[PBEsol] BaSrFe2O6 (P4/mmm), +2.25% shear strain between [001] and [100]: theoretical band gap = 0.00 eV
[r2SCAN] MnAlBSnO₆ (R3, no. 146): theoretical band gap = 1.22 eV
[LDA+U] Ti₆SiC₂F₆ (P-31m, no. 162): theoretical band gap = 0.00 eV
[MS0] Pb₄PBiS (I4mm, no. 107), at 1 GPa: theoretical band gap = 0.00 eV
[HSE06] Nb2Cu (P63/mmc), at 20 GPa: theoretical band gap = 0.00 eV
[HSE06] K2NiF4-type Ca₂SiO₄ (I4/mmm, no. 139): theoretical band gap = 6.15 eV
[N12] B20 FeSi, -1.5% biaxial strain in the (110) plane: theoretical band gap = 0.15 eV; vs experimental value: unstrained FeSi (B20 cubic chiral, P213): band gap 0.06 eV (single crystal, electrical resistivity)
[HSE06+D3(BJ)] W4S4Te3Se (Cm), -0.8% uniaxial strain along [010]: theoretical band gap = 0.38 eV
[LDA] Zr₂SOH₂Br₂ (Pm, no. 6): theoretical band gap = 2.20 eV
[AM05] CoPtPdCu (P4mm, no. 99), spins up-up-down: theoretical band gap = 0.00 eV
[SCAN+rVV10] ordered GaTe₀.₂₅Se₀.₇₅ (Pm, no. 6): theoretical band gap = 1.08 eV
[HSE06] NbC (P-6m2), +1.6% uniaxial strain along [0001]: theoretical band gap = 0.00 eV; vs experimental value: unstrained NbC (Fm-3m): band gap 0 eV (a metal, no gap)
[HSE06] In₆TaVO₈ (Pmm2, no. 25), -0.8% biaxial strain in the (001) plane: theoretical band gap = 1.85 eV
[LDA] C₇H₈O (P2₁, no. 4): theoretical band gap = 3.84 eV
[r2SCAN+D3(BJ)] hexagonal Sb₂Te (P-3m1, no. 164), +3% uniaxial strain along [11-20], other dimensions held: theoretical band gap = 0.00 eV
[HSE06+D3(BJ)] ScBiSb₂S₃Te₃ (Pm, no. 6): theoretical band gap = 0.82 eV
[HSE06] UTcC₂ (Pnma, no. 62), +4.5% shear strain between [001] and [100]: theoretical band gap = 0.00 eV
[HSE06] LuScTa₂N₄O₂ (Fmm2, no. 42): theoretical band gap = 2.14 eV
[HSE06] LaHfNO₂ (Pmma, no. 51): theoretical band gap = 2.28 eV; vs experimental value: LaHfNO2 (Pnma): band gap 3.35 eV
[r2SCAN] MnP-type MoAs (Pnma), +0.75% uniaxial strain along [010]: theoretical band gap = 0.00 eV
[HSE06] ordered Sr₀.₅Ca₀.₅Y₂O₄ (Amm2, no. 38), -2.4% biaxial strain in the (001) plane: theoretical band gap = 4.51 eV
[HSE06] CuCd2ScTe4 (I-42m), on the lattice of CuCd2GaTe4: theoretical band gap = 2.10 eV
[r2SCAN] CrTi₂NbN₄ (R3m, no. 160): theoretical band gap = 0.00 eV
[HISS] HfPd₉Ga₂ (P4/mmm, no. 123), on the lattice of HfPd9Sn2: theoretical band gap = 0.00 eV
[LDA] CdZrO3 (R-3c): theoretical band gap = 2.38 eV
[PBEsol+DMFT] ordered Hf₀.₅Zr₀.₅Cr₃N₄ (Fmmm, no. 69) (remark: not the ground state): theoretical band gap = 0.00 eV
[HSE06] YNbSe₄ (I4₁/a, no. 88), at 2 GPa: theoretical band gap = 1.10 eV
[HISS] Pd₂Si (P-62m, no. 189), -2% biaxial strain in the (11-20) plane: theoretical band gap = 0.00 eV; vs experimental value: unstrained Pd2Si (P-62m): band gap 0 eV (a metal, no gap)
[HSE06] InGaAlN₃ (I2₁2₁2₁, no. 24) (remark: doubtful: a label or description may not fit the structure that was computed): theoretical band gap = 2.53 eV
[AM05] Na₂BiFeO₄ (P2/m, no. 10): theoretical band gap = 0.64 eV
[BLYP] GaAl₂As₃ (P3m1, no. 156), +3.6% biaxial strain in the (0001) plane: theoretical band gap = 0.54 eV
[LDA] Sr₂Ta₂O₇ (Cmc2₁, no. 36), +3% biaxial strain in the (001) plane: theoretical band gap = 2.63 eV; vs experimental value: unstrained Sr2Ta2O7 (Cmcm): band gap 4.6 eV (powder)